Simulation summary

With rev-vdW-DF2, we obtain for a Mo substitutional on Ta in CrTaSe4 in P-6m2, hexagonal (1-in-4 replacement) (remark: doubtful) a density of states within about 0.4 eV of the Fermi level of 0.427 states/eV per atom.
With DFT-PBE, we obtain for the (11-20) InN surface (slab thickness = 5.3 Å) an electron affinity of 4.88 eV. Experiment gives InN (P63mc) an electron affinity of 5.8 eV (approximate).
Calculations on the (11-20) surface of Cd2HgS2Te in P3m1 (6.4 Å film) with SCAN yield an electron affinity of 4.29 eV.
Calculations on a C substitutional on N (site 6 of 6) in InGa5N6 in Pm, monoclinic (x_C = 16.7%) with DFT-PBE yield a lattice constant a of 5.763 Å, a lattice constant b of 3.247 Å, a lattice constant c of 8.117 Å, a mean distance from the doped site to its 4 nearest neighbours of 2.035 Å and a change in volume per atom of 1.695 %.
Calculations on N substituting for C (next to 3 Ti and 3 V) in Ti3VAl2C2 in P3m1 (12.5% N) with DFT (LDA) yield a density of states within about 0.4 eV of the Fermi level of 0.466 states/eV per atom.
With PET-OMat-S (machine-learned potential), we obtain for the (0001) delta-Al3Ni2 surface (slab thickness = 14.7 Å) a surface energy of 1.67 J/m².
Calculations on the (11-20) surface of GeSi4C in P3m1 (3.6 Å film) with DFT-r2SCAN (remark: doubtful: it includes the strain energy of another functional's geometry) yield a surface energy of 0.93 J/m².
Calculations on a neutral Al monovacancy (site 1 of 6) in Al6PAs3Sb2 in Pmm2, orthorhombic (supercell size: 24 atoms, reference: pure elements) with SevenNet-0 (machine-learned potential) yield a formation energy of 2.87 eV.
Calculations on the (100) surface of ZrTiGe2Si2 in C2 (4.4 Å film) with PET-MAD-S 1.6 (machine-learned potential) yield a surface energy of 1.22 J/m².
With PBE+D3(BJ), we obtain for YCl3 in C2/m, monoclinic (remark: doubtful) a mean electron effective mass of 1.25 electron masses.
With DFT-PBEsol, we obtain for delafossite AgInO2 in R-3m a volume of 14.7 Å³ per atom. In the lab, it shows a volume of 14.63 Å³/atom (diffraction).
With DFT-PBE, we obtain for a N substitutional on O (next to 1 Ge and 2 Hf) in HfGeO4 in Cmmm, orthorhombic (x_N = 12.5%) a lattice constant a of 6.578 Å, a lattice constant b of 6.690 Å, a lattice constant c of 3.105 Å, a mean distance from the doped site to its 3 nearest neighbours of 2.057 Å and a change in volume per atom of 1.594 %.